## B6La (space group Pm-3m, #221)
MS2 results
volume per atom: 10 Å³ per atom
expt.: volume 10.26 Å³/atom (diffraction)

## AuCuIn (space group F-43m, #216)
LDA results
volume per atom: 19 Å³ per atom

## rutile O2Sn (space group P4_2/mnm, #136), started as Pnnm
GGA-PBEsol results
volume per atom: 12 Å³ per atom
expt.: volume 11.92 Å³/atom (diffraction)

## ZrSiS (space group P4/nmm)
GGA-PBE results
volume per atom: 17 Å³ per atom
expt.: volume 16.95 Å³/atom (diffraction)

## L12 Ag3Au (space group Pm-3m, #221)
GGA-PBE results
volume per atom: 18 Å³ per atom

## AlGaN2 (space group R-3m, #166)
PET-OMAD-S (machine-learned potential) results
volume per atom: 9 Å³ per atom

## SSn (space group P4_2/mmc, #131)
GGA-PBEsol results
volume per atom: 25 Å³ per atom
expt.: SSn (Pnma): volume 24.19 Å³/atom (diffraction)

## B3 BeTe, at 0.5 GPa
PET-OMAD-S+D3(BJ) (machine-learned potential) results
volume per atom: 21 Å³ per atom

## face-centered cubic Ba
RPBE results
volume per atom: 57 Å³ per atom
expt.: Ba (Im-3m): volume 62.50 Å³/atom (5 K, diffraction)

## CdHg3Se4 (space group P-43m, #215)
GGA-PBEsol results
volume per atom: 29 Å³ per atom

## AlAs2B (space group P-4m2, #115), +1% biaxial strain in the (001) plane
PBE+D3(BJ) results
volume per atom: 18 Å³ per atom

## C3HfTi2 (space group P-3m1, #164)
r²SCAN results
volume per atom: 11 Å³ per atom